Computed values

MoSnS4, sheet, on the lattice of ZrSnS4 by DFT (PBEsol) (remark: doubtful) → density of states within about 0.2 eV of the Fermi level 0.386 states/eV per atom
potassium tetrasilicate [P-1, no. 2], -2.4% uniaxial strain parallel to [100] by MACE-MPA-0 (machine-learned potential) → volume 16.5 Å³ per atom; vs observed: unstrained K2Si4O9 (P63/m): volume 12.00 Å³/atom (diffraction)